Calculated properties

With HSE06@PBE, we obtain for tetragonal strontium magnesium tungstate (at p = 5 GPa) a calculated band gap E_g of 4.80 eV. Experiment gives Sr2MgWO6 (I4/m) at ambient pressure a band gap of 3.6 eV (powder, diffuse reflectance). With GGA-PBEsol, we obtain for WHfN₂ [P3m1] a calculated band gap E_g of 0.00 eV. Calculations on 1T-tin disulfide ((0001) biaxial strain, ε = -0.8%) with PBE+D3(BJ) yield a calculated band gap E_g of 1.31 eV. In experiments on SnS2 (P-3m1), the band gap is 2.2 eV (n-type). Calculations on Ge₇Si₃ [R3m] (-3% [112̄0] uniaxial strain, lateral dimensions fixed) with GGA-PBEsol (remark: doubtful: the gap is so narrow that the bands may be crossed or inverted) yield a calculated band gap E_g of 0.06 eV. Calculations on alpha-aluminum hydride ((101̄0) in-plane biaxial strain of -2.25%, no out-of-plane cell relaxation) with HSE06@PBE yield a calculated band gap E_g of 3.94 eV. In the lab, unstrained AlH3 (R-3c) shows an optical gap of 3.72 eV (powder, UV-vis diffuse reflectance absorption edge). Calculations on rock-salt PbTe [Fm-3m] (-1.2% uniaxial strain along [001]) with RPBE yield a calculated band gap E_g of 0.70 eV. Experiment gives unstrained PbTe (Fm-3m) a band gap of 0.31 eV (direct). With PBE+D3(BJ), we obtain for lithium thiophosphate [I4̄2m] ((110) biaxial strain, ε = +1.5%) a calculated band gap E_g of 2.74 eV. Calculations on Cd5S2Se2Te [I-4m2] with optB88-vdW yield a calculated band gap E_g of 0.41 eV.